Simulation summary

monoclinic NbAs₂ (C2/m) was studied in DFT-r2SCAN, where its V/N equals 18 Å^3/atom. Experiment gives NbAs2 (C2/m) a volume of 18.01 Å³/atom (295 K, diffraction).

Within DFT-r2SCAN, rhombohedral HgIn₂Ga (R-3m) is found to have a V/N of 24 Å^3/atom.

Within DFT-r2SCAN, η-Cu₂In is found to have a V/N of 15 Å^3/atom.

trigonal PdTeSe (P-3m1) was studied in r²SCAN+rVV10, where its V/N equals 22 Å^3/atom.

Within r²SCAN+rVV10, TbOBr (P4/nmm) is found to have a V/N of 20 Å^3/atom.

Within DFT-r2SCAN, orthorhombic VO(PO₄) (Pnma) is found to have a V/N of 14 Å^3/atom. In experiments on it, the volume is 11.87 Å³/atom (diffraction).

orthorhombic HfSeI₂ (Pnma) was studied in r²SCAN+rVV10, where its V/N equals 35 Å^3/atom.

Within r²SCAN+rVV10, orthorhombic Zn₂NCl (Pna2₁) is found to have a V/N of 16 Å^3/atom.

Within r²SCAN+rVV10, rhombohedral KSnH₃ (R3m) is found to have a V/N of 21 Å^3/atom.

hexagonal Na₅AuBi₂ (P-6m2) was studied in r²SCAN+rVV10, where its V/N equals 28 Å^3/atom.

Within r²SCAN+rVV10, CdP2 (I4122) is found to have a V/N of 22 Å^3/atom. When CdP2 (Pna21) is measured, the volume is 23.07 Å³/atom (diffraction).

Within DFT-r2SCAN, tetragonal Na₇LiO₄ (P4₂/mmc) is found to have a V/N of 13 Å^3/atom.